Computed values

We ran DFT (PBE) on CaCu5-type Co₅La [#191] and found that its density of states within about 0.2 eV of the Fermi energy is 1.676 states/eV per atom, its spin polarization near EF is -81.14 % and its maximum site-projected spin moment is 1.497 μB. In experiments on it, the ordered moment is 1.6 μB (for Co, 293 K, time-of-flight neutron powder diffraction). We ran SCAN on cubic RuMoV₂ [#225] (at a pressure of 4.5 GPa) (remark: doubtful) and found that its average vF is 3.161 10⁵ m/s. We ran DFT (PBEsol) on Ta2NbWC4 [R3m] (+1.5% shear strain between [1-100] and [11-20]) and found that its density of states within about 0.2 eV of the Fermi energy is 0.347 states/eV per atom, its strain energy per atom is 1.600 meV per atom and its shear component of the stress tensor is 3.184 GPa. We ran PBE+D3(BJ) on rhombohedral HgPbS₂ [#160] and found that its cell volume per atom is 23.3 Å³/atom. We ran LDA (VWN) on Sc2ZnO4 [R3m] and found that its theoretical direct band gap is 2.827 eV. When rhombohedral ordered Mg₀.₅Zn₀.₅SiO₃ [#146] is calculated with DFT-LDA, the ΔEf is -2.81 eV/atom. When hexagonal PbCdPF [#187] is calculated with revPBE+D3(BJ), the density of states within about 0.2 eV of the Fermi energy is 0.266 states/eV per atom and the average vF is 6.272 10⁵ m/s. When orthorhombic ordered CuIn₀.₅Al₁.₅ [#42] is calculated with AM05, the density of states within about 0.2 eV of the Fermi energy is 0.341 states/eV per atom. When hexagonal ZrTaC₂ [#187] (at a pressure of 6 GPa) is calculated with DFT-LDA, the density of states within about 0.2 eV of the Fermi energy is 0.287 states/eV per atom and the average vF is 5.785 10⁵ m/s. We ran DFT (PBE) on G-phase Al₁₆Co₇Zr₆ and found that its maximum site-projected spin moment is 0.160 μB. When cubic ZnMn₅O₈ [#216] is calculated with PBE+U, the unit cell dimension a is 8.651 Å. We ran DFT (PBEsol) on monoclinic ordered Sn₀.₅Ge₁.₅SiN₄ [#6] (-1.5% axial strain along [100] at fixed cross-section) and found that its me* is 0.32 m_0. When rhombohedral ordered In₁.₅Al₀.₅O₃ [#146] (biaxially strained by +1.6% in the (0001) plane, cell otherwise fixed) is calculated with DFT (PBE), the theoretical direct band gap is 1.447 eV. We ran PBE+D3(BJ) on CH [P-3m1] and found that its lowest zone-center optical phonon frequency (negative if imaginary) is 1124 cm⁻¹ and its average electronic part of the relative permittivity is 3.498. When Li8S3O [Pm-3m] (+0.75% biaxial strain in the (001) plane) is calculated with DFT (PBE), the theoretical band gap is 2.99 eV. When monoclinic ordered Hf₀.₇₅Zr₀.₂₅O₂ [#10] is calculated with LAK (remark: doubtful: it includes the strain energy of another functional's geometry), the ΔEf is -3.90 eV/atom. When monoclinic ordered Sc₀.₂₅Ga₀.₂₅Al₀.₅N [#6] (+3% isotropic strain within the (010) plane) is calculated with DFT (r2SCAN), the me* is 0.32 m_0. We ran PET-OMAD-S (machine-learned potential) on orthorhombic SnTa₃S₈ [#44] (remark: doubtful: it includes the strain energy of another functional's geometry) and found that its ΔEf is -0.83 eV/atom. When rhombohedral ordered In₀.₅Ga₀.₅As₀.₅Sb₀.₅ [#160] is calculated with DFT (PBEsol), the unit cell dimension a is 4.316 Å, the c-axis lattice parameter is 21.13 Å, the mass per unit volume is 5.572 g/cm3 and the avg. NN distance rNN is 2.549 Å. When orthorhombic ordered Mg₀.₃₇₅Cd₀.₂₅Zn₀.₃₇₅S [#35] is calculated with PET-OMat-S (machine-learned potential), the ΔEf is -0.99 eV/atom. We ran PW91 on rhombohedral Pb₄GeSeTe₄ [#160] (remark: doubtful) and found that its hole eff. mass (directional harmonic avg.) is 0.494 m_0. When triphylite (FeLiPO₄) (+1.6% isotropic strain within the (100) plane) is calculated with DFT (PBE) (remark: not the ground state), the cell volume per atom is 10.8 Å³/atom. In experiments on unstrained FeLiPO4 (Pnma), the volume is 10.39 Å³/atom (293 K, diffraction). When hcp Ir [#194] (+1% isotropic strain within the (0001) plane) is calculated with LAK, the cell volume per atom is 14.9 Å³/atom. Experiment gives unstrained Ir (Fm-3m) a volume of 14.15 Å³/atom (diffraction). We ran DFT (PBEsol) on tetragonal ordered Hf₀.₅Zr₀.₅O₂ [#119] and found that its unit cell dimension a is 3.991 Å, its c-axis lattice parameter is 10.59 Å, its mass per unit volume is 6.570 g/cm3 and its avg. NN distance rNN is 2.060 Å. We ran DFT (PBEsol) on tetragonal Ta₂Se₈I [#97] (biaxially strained by +1.6% in the (001) plane, cell otherwise fixed) and found that its strain energy per atom is 2.285 meV per atom and its mean in-plane normal stress in the tension-positive convention is 0.812 GPa. When Pd2GeSi [Pmn21] is calculated with revPBE, the theoretical band gap is 0.00 eV. When trigonal ordered Ga₀.₅Al₀.₅As [#156] is calculated with DFT (r2SCAN), the theoretical direct band gap is 1.251 eV. We ran RPBE on Fe2PtNi [P2/m] (+0.75% biaxial strain in the (001) plane) and found that its density of states within about 0.2 eV of the Fermi energy is 0.926 states/eV per atom, its average vF is 3.061 10⁵ m/s, its spin polarization near EF is -64.15 % and its maximum site-projected spin moment is 2.887 μB. We ran DFT (PBE) on Fe2Co3Ni3 [Fmmm] and found that its density of states within about 0.2 eV of the Fermi energy is 0.811 states/eV per atom, its spin polarization near EF is -63.47 % and its maximum site-projected spin moment is 2.722 μB. When CdZnS2 [P3m1] (+2.4% biaxial strain in the (10-10) plane) is calculated with revPBE, the cell volume per atom is 24.6 Å³/atom. When tetragonal PdGe₂ [#140] is calculated with DFT (PBEsol), the density of states within about 0.2 eV of the Fermi energy is 0.405 states/eV per atom and the m.p. is 552.2 K. When trigonal WTaSe₄ [#164] is calculated with rSCAN (remark: doubtful: it includes the strain energy of another functional's geometry), the ΔEf is -0.76 eV/atom.